DFT results

r2SCAN meta-GGA run on NbTa2Ge (Cmcm) finished: density of states at the Fermi level with spin-orbit coupling = 0.46 per eV per atom
r2SCAN meta-GGA run on Zr4Mn7Ge6 (Im-3m) finished: interband part of Im ε(ω) at a photon energy of 0.5 eV = 68, interband part of Im ε(ω) at a photon energy of 0.75 eV = 46, interband part of Im ε(ω) at a photon energy of 1 eV = 36, interband part of Im ε(ω) at a photon energy of 1.25 eV = 29, interband part of Im ε(ω) at a photon energy of 1.5 eV = 27, interband part of Im ε(ω) at a photon energy of 2 eV = 18
r2SCAN meta-GGA run on In4CuIrSc2 (Amm2) finished: N(EF) = 0.39 per eV per atom
r2SCAN meta-GGA run on CeB4 (cerium tetraboride) (P4/mbm) finished: V/N = 10.5 Å3/atom; vs experiment: volume 10.64 Å³/atom (diffraction)
r2SCAN+U run on CrAlAsO6 (P-31c) finished: oxygen electric field gradient (Vzz) = 9.36 ×10²¹ V/m², O quadrupolar asymmetry parameter ηQ = 0.62, modulus of the oxygen nuclear quadrupole coupling e²Qq/h = 5.80 MHz, highest nuclear quadrupole resonance frequency of oxygen = 1.63 MHz
r2SCAN meta-GGA run on IrMgLaGe2 (I-4m2) finished: density of states at the Fermi level with spin-orbit coupling = 0.43 per eV per atom
r2SCAN meta-GGA run on IrFeKP2 (I-4m2) finished: Fe-3d N(EF) per eV per Fe atom = 0.11, Ir-5d N(EF) per eV per Ir atom = 0.054, P-3p N(EF) per eV per P atom = 0.026
r2SCAN+U run on PuAgKBr6 (P-31c) finished: magnetic moment per atom = 0.44 μ_B/atom
r2SCAN+rVV10 run on C12H36Cl2MoP4 (I-42m) finished: molybdenum electric field gradient (Vzz) = 20.1 ×10²¹ V/m², Mo quadrupolar asymmetry parameter ηQ = 0.00, modulus of the molybdenum nuclear quadrupole coupling e²Qq/h = 10.7 MHz, highest nuclear quadrupole resonance frequency of molybdenum = 3.20 MHz, phosphorus electric field gradient (Vzz) = -9.51 ×10²¹ V/m², P quadrupolar asymmetry parameter ηQ = 0.01
r2SCAN meta-GGA run on U2BaN4 (Fd-3m) finished: average Bader volume of Ba = 27.9 Å3, average Bader volume of U = 17.5 Å3, average Bader volume of N = 16.2 Å3
r2SCAN meta-GGA run on SnCoS (P21/c) finished: average electron effective mass = 1.40 m_e
r2SCAN meta-GGA run on Sc6PdCu5 (Cmmm) finished: spectral reflectance R(λ) at 450 nm = 27 %, spectral reflectance R(λ) at 550 nm = 39 %, spectral reflectance R(λ) at 633 nm = 52 %, spectral reflectance R(λ) at 650 nm = 54 %